Computed values

Task: estimate the GFN1-xTB (tight binding) result for Al1 As1 In2 P2 (#156) (remark: without LO-TO splitting).
Answer: highest Γ-point phonon frequency 364 cm^-1

Q: What does MACE-MPA-0 (machine-learned potential) give for Nb1 O6 Pb2 Ti1 (#123) (remark: without LO-TO splitting)?
A: The highest Γ-point phonon frequency is 455 cm^-1.

Task: estimate the PET-OMat-S+D3(BJ) (machine-learned potential) result for Br6 Cs2 Pb1 Sn1 (#83) (remark: without LO-TO splitting).
Answer: highest Γ-point phonon frequency 151 cm^-1

Q: What does MACE-MPA-0 (machine-learned potential) give for Cd6Sb3As (R-3m) (remark: without LO-TO splitting)?
A: The highest Γ-point phonon frequency is 143 cm^-1.

Q: What does PET-MAD-S 1.6 (machine-learned potential) give for a nanosheet of gallium selenide (-1% uniaxial strain along a shortest lattice vector) (remark: without LO-TO splitting)?
A: The highest Γ-point phonon frequency is 302 cm^-1.

Task: estimate the DFT-PBE result for omega-tantalum (remark: without LO-TO splitting).
Answer: highest Γ-point phonon frequency 149 cm^-1

Task: estimate the DFT-PBE result for ordered Mg₀.₅Zn₀.₅O (#156) (+2% biaxial strain in the (0001) plane) (remark: without LO-TO splitting).
Answer: highest Γ-point phonon frequency 501 cm^-1

Task: estimate the DFT-PBE result for CdO (Fm-3m) (-0.8% uniaxial strain along [110]) (remark: without LO-TO splitting).
Answer: highest Γ-point phonon frequency 243 cm^-1
As measured, unstrained CdO (rocksalt, Fm-3m) has a highest zone-centre phonon of 262 cm⁻¹ (infrared measurements).

Task: estimate the DFT-PBEsol result for Y2Hf2O5Se2 (I4/mmm) (at 4 GPa) (remark: without LO-TO splitting).
Answer: highest Γ-point phonon frequency 892 cm^-1

Task: estimate the SevenNet-l3i5 (machine-learned potential) result for ordered GaP₀.₂₅As₀.₂₅Sb₀.₅ (#160) (remark: without LO-TO splitting).
Answer: highest Γ-point phonon frequency 333 cm^-1

Q: What does PET-MAD-S 1.6 (machine-learned potential) give for In1 Pd1 (#221) (-1% uniaxial strain along [001]) (remark: without LO-TO splitting)?
A: The highest Γ-point phonon frequency is 134 cm^-1.

Task: estimate the DFT-PBEsol result for Cd1 S2 Sn1 (#166) (on the lattice of PbCdS2) (remark: without LO-TO splitting).
Answer: highest Γ-point phonon frequency 229 cm^-1

Q: What does DFT-PBEsol give for BeCdNCl (P3m1) (at 20 GPa) (remark: without LO-TO splitting)?
A: The highest Γ-point phonon frequency is 1243 cm^-1.

Task: estimate the PET-OMat-S (machine-learned potential) result for Ge2 Ni3 Zn3 (#6) (remark: without LO-TO splitting).
Answer: highest Γ-point phonon frequency 230 cm^-1

Task: estimate the SevenNet-l3i5 (machine-learned potential) result for O6 Pb2 Ru1 Zr1 (#38) (remark: without LO-TO splitting).
Answer: highest Γ-point phonon frequency 712 cm^-1

Q: What does MEAM (force field) give for AlN (P63/mmc) (+0.75% uniaxial strain along [11-20]) (remark: without LO-TO splitting)?
A: The highest Γ-point phonon frequency is 713 cm^-1.
Experimentally, AlN (F-43m) has a highest zone-centre phonon of 646 cm⁻¹ (film, infrared spectroscopic ellipsometry).

Q: What does DFT-PBEsol give for Cu1 Nb2 Ru1 (#123) (remark: without LO-TO splitting)?
A: The highest Γ-point phonon frequency is 216 cm^-1.

Task: estimate the GFN1-xTB (tight binding) result for ordered Si₀.₅Ge₀.₅ (#166) (+1% uniaxial strain along [11-20]) (remark: without LO-TO splitting).
Answer: highest Γ-point phonon frequency 389 cm^-1
Measurements on Si0.5Ge0.5 (diamond-type random alloy, Fd-3m) find a highest zone-centre phonon of 490 cm⁻¹ (film, 300 K, Raman scattering).

Q: What does BLYP give for indium(III) sulfide (#167) (+2.4% biaxial strain in the (0001) plane) (remark: without LO-TO splitting)?
A: The highest Γ-point phonon frequency is 280 cm^-1.
As measured, unstrained In2S3 (beta, I41/amd) has a highest zone-centre phonon of 368 cm⁻¹ (300 K, Raman).

Q: What does MACE-MPA-0 (machine-learned potential) give for FeAl2B6 (C2/m) (remark: without LO-TO splitting)?
A: The highest Γ-point phonon frequency is 791 cm^-1.

Q: What does Stillinger-Weber (force field) give for ordered CdS₀.₅Se₀.₅ (#156) (-0.75% uniaxial strain along [0001]) (remark: without LO-TO splitting)?
A: The highest Γ-point phonon frequency is 364 cm^-1.

Task: estimate the DFT-PBE result for a nanosheet of Cl6 Ge1 Zn1 (on the lattice of ZnGeBr6) (remark: without LO-TO splitting).
Answer: highest Γ-point phonon frequency 305 cm^-1

Task: estimate the MACE-MPA-0 (machine-learned potential) result for ordered In₀.₅Ga₀.₅AlSe₃ (#8) (remark: without LO-TO splitting).
Answer: highest Γ-point phonon frequency 406 cm^-1

Q: What does DFT-PBEsol give for 4H-germanium (#194) (remark: without LO-TO splitting)?
A: The highest Γ-point phonon frequency is 286 cm^-1.
Experimentally, Ge (diamond type, Fd-3m) has a highest zone-centre phonon of 301 cm⁻¹ (Raman scattering).